DFT results

compound	symmetry	case	theory	remark	result	measured
cuprite Cu2O	-	(001) biaxial strain, ε = +4.5%	PET-OMAD-S+D3(BJ) (machine-learned potential)	-	strain energy 0.575 meV per atom; mean in-plane stress (negative in compression) 0.961 GPa	-
α-CaF2	-	-1% axial strain in the [001] direction	PBE+D3(BJ)	without LO-TO splitting	highest-frequency Γ mode without LO–TO splitting 329 cm⁻¹	unstrained CaF2 (fluorite, Fm-3m): highest zone-centre phonon 323 cm⁻¹ (single crystal, 300 K, Raman spectroscopy)
Sc3AlN4	Cmmm	+1% axial strain in the [001] direction	HSE06	-	calculated energy gap 1.23 eV	-
InGaN2	R3m	-	MACE-MPA-0 (machine-learned potential)	without LO-TO splitting	highest-frequency Γ mode without LO–TO splitting 636 cm⁻¹	-
BBiO4	I-4	-	PBEsol	-	V/N 13.8 Å3/atom	-
HfZrTi2Ge4Si4	C2	-2.4% uniaxial strain along [100]	PBEsol	-	average DOS within approximately ±0.4 eV of the Fermi level 0.325 states/eV per atom; strain energy 10.33 meV per atom; longitudinal stress in uniaxial tension (+) or compression (−) -8.841 GPa	-
CaLaAuSi3	Amm2	(001) biaxial strain, ε = -1.5%	LDA	-	V/N 20.5 Å3/atom	-
CoPt3Cu3	Imm2	(001) biaxial strain, ε = +1.5%	PBEsol	-	average DOS within approximately ±0.2 eV of the Fermi level 1.190 states/eV per atom; near-EF spin polarization -42.03 %; largest atomic spin magnetic moment 1.744 μB; strain energy 4.438 meV per atom; mean in-plane stress (negative in compression) 3.860 GPa	-
PdTaNbS6	-	sheet	LDA	-	average DOS within approximately ±0.2 eV of the Fermi level 0.157 states/eV per atom	-
MoAsF	R3m	+1.5% axial strain in the [1-100] direction	GW (G0W0 from PBE)	-	calculated minimum direct band gap 1.838 eV	-
Ge2HfSiO6	I4mm	pressure: 6 GPa	r2SCAN	-	hole effective mass (harmonic mean over directions) 0.622 mₑ	-
In2Ga2PAs3	R3m	-	PBEsol	-	lattice parameter a 4.116 Å; lattice constant c 40.45 Å; density 5.245 g/cm3; average nearest-neighbour interatomic distance 2.476 Å	-
RuIrNiCu	Pmm2	-	LDA (VWN)	-	average DOS within approximately ±0.2 eV of the Fermi level 0.999 states/eV per atom; Fermi-surface average of vF 3.045 10⁵ m/s	-
MnZnAsCl	Cm	-	PBE+D3(BJ)	-	V/N 23.4 Å3/atom	-
sylvanite AuAgTe4	-	(100) biaxial strain, ε = -4.5%	PBE+D3(BJ)	doubtful	strain energy 18.16 meV per atom	-
Al6P2As3Sb	Cm	+1.6% uniaxial strain along [001], other dimensions held	PBE+D3(BJ)	-	calculated minimum direct band gap 1.310 eV	-